| formula | space group | method | average volume per atom [A^3/atom] | measured |
|---|---|---|---|---|
| GaCoMo4Se2S6 | #160 | r²SCAN | 18.1 | - |
| InSnBi intermetallic | #156 | PBEsol | 29.5 | - |
| MgLaCdIn | F-43m | r2SCAN+D3(BJ)+SOC | 25.5 | - |
| RuRh2Pd intermetallic | #123 | r2SCAN+SOC | 14.0 | - |
| Au3InSb2 (gold indium antimonide) | #63 | PBEsol | 22.7 | - |
| IrAg2Zn8 intermetallic | #71 | PET-MAD-S 1.6 (machine-learned potential) | 14.8 | - |
| Cu21Si2Ge | Immm | HSE06 | 12.1 | - |
| TeO3 | #167 | MACE-MPA-0 (machine-learned potential) | 12.2 | volume = 11.35 Å³/atom (diffraction) |